Simulation summary

Crystal  Symmetry  System  Method  Computed minimum direct band gap [eV]  experiment
orthorhombic ordered Mg₀.₂₅Zn₀.₇₅O  Amm2  -  DFT (PBE)  1.263  Mg0.25Zn0.75O (alloy, wurtzite, P63mc): band gap = 3.8 eV (film, 300 K, optical absorption)
zinc-blende gallium arsenide(110) surface  -  16.1-Å-thick slab  HSE06@PBE  1.507  bulk GaAs (F-43m): band gap = 1.43 eV (bulk)
trigonal ordered Na₁.₅Li₁.₅Sb  P3m1  -  PBE+D3  0.910  -
rhombohedral lanthanum yttrium oxide(101̄0) surface  R32  5.2-Å-thick slab  HSE06@PBE  3.700  -
trigonal SrCdSnH₂(112̄0) surface  P3m1  11.9-Å-thick slab  DFT-LDA  0.651  -
gamma-aluminum hydride(010) surface  -  11.0-Å-thick slab  HSE03  3.792  bulk AlH3 (R-3c): optical gap = 3.72 eV (powder, UV-vis diffuse reflectance absorption edge)
cubic dibarium silicide(111) surface  Fm3̄m  13.9-Å-thick slab  r2SCAN meta-GGA  0.440  -
AgBP2S6  C2  sheet, 2 layers  HSE06@PBE  2.213  -
CsNaCl2  R-3m  (11-20) surface, 11.1 Å film  DFT (PBEsol)  4.166  -
WMoSTe3  Cm  -  HSE06@PBE  1.417  -
orthorhombic molybdenum trioxide  -  -  PBE0@PBE  4.948  MoO3 (orthorhombic alpha-MoO3, Pnma): smallest direct gap = 3.2 eV (nanostructure, diffuse reflectance spectroscopy)
monoclinic Na₃HF₂(001) surface  C2/m  12.7-Å-thick slab  HSE06@PBE  4.731  -
orthorhombic SnGe₂C₃(010) surface  Imm2  H-passivated thin film, t = 10.0 Å  HSE06@PBE  2.779  -
hexagonal-diamond germanium(0001) surface  -  H-passivated thin film, t = 13.2 Å  HSE03  0.618  -
In3GaAs4  Cm  (010) surface, 8.5 Å film  DFT (PBEsol)  0.923  bulk In0.75Ga0.25As (alloy, F-43m): band gap = 0.57 eV (12 K, band-to-band photoluminescence peak)
LiSi2N3  Cmc21  (110) surface, 13.8 Å film  PBE0@PBE  6.047  -
laurionite-type HPbOBr(100) surface  -  10.9-Å-thick slab  optB86b-vdW  2.937  -
SnS2  Fd-3m  (001) surface, 7.8 Å film  HSE06@PBE  1.934  bulk SnS2 (P-3m1): smallest direct gap = 2.88 eV (optical measurement)
rhombohedral ordered LiCd₀.₅Zn₀.₅P(112̄0) surface  R3m  8.4-Å-thick slab  PBE0@PBE  2.455  -
orthorhombic LaTaN₂O(110) surface  Fmmm  5.6-Å-thick slab  DFT (PBEsol)  2.028  bulk LaTaN2O (alloy, Imma): band gap = 2.0 eV (optical measurement)
trigonal ZrV₂O₆H₂  P3̄m1  atomically thin sheet, 2 layers thick  HSE03  4.131  -
KYF4  R-3m  -  rev-vdW-DF2  7.182  -
akimotoite (magnesium metasilicate)  R3̄  (0001) facet, 18.3-Å-thick slab  HSE06@PBE  5.548  bulk MgSiO3 (enstatite, Pbca): band gap = 8.8 eV (300 K, normal-incidence specular reflectance)
ZrOSe  P4/nmm  (100) surface, 9.1 Å film  r2SCAN meta-GGA  1.387  -